DFT results

Compound & Space group & System & Theory & Remark & Result & experimental value \\
\hline
Ca₂Ga₂Se₅ & P3̄m1 & - & PET-MAD-S 1.6+D3(BJ) (machine-learned potential) & - & polycrystalline shear modulus in the Voigt-Reuss-Hill approximation 19.39 GPa; VRH-averaged elastic modulus E 49.51 GPa; C11 76.52 GPa; C12 30.22 GPa; C13 17.82 GPa; C33 55.53 GPa & - \\
TiHg & Pmma & - & HSE06 & - & min. optical phonon freq. at Γ (imag. as negative) 66.38 cm-1 & - \\
GaAlN₂ & I4̄2d & -2.25% biaxial strain parallel to (001) & r2SCAN & - & computed minimum direct energy gap 3.567 eV & - \\
Li₃CeBi₂ & P3̄m1 & +0.75% biaxial strain parallel to (101̄0) & r2SCAN & without LO-TO splitting & highest-frequency Γ mode without LO–TO splitting 351 cm-1 & - \\
YAg₄Zn₂ & I4/mmm & - & r2SCAN & - & volume per atom 18.1 Å^3/atom & - \\
Mg₄SSe₃ & Pm3̄m & at 3 GPa & PET-OMAD-S (machine-learned potential) & - & volume per atom 18.7 Å^3/atom & - \\
FeSb2 & I4/mcm & - & PBEsol+SOC & - & total magnetic moment per atom 0.64 μB per atom & - \\
Ca₂MgVO₄ & Cmmm & - & r2SCAN-L & not the ground state & m_e* 0.36 m_0 & - \\
H2P2ZrO6 & P-3m1 & - & LDA & - & min. optical phonon freq. at Γ (imag. as negative) -45.35 cm-1 & - \\
Al₂TeSe₄ & I4/m & - & PET-MAD-S 1.6 (machine-learned potential) & - & volume per atom 27.0 Å^3/atom & - \\
copper germanium selenide & Cc & - & r2SCAN & - & volume per atom 21.5 Å^3/atom & volume 21.48 Å³/atom (293 K, diffraction) \\
barium aluminum niobate & Fm3̄m & - & r2SCAN & doubtful & m_e* 1.08 m_0 & - \\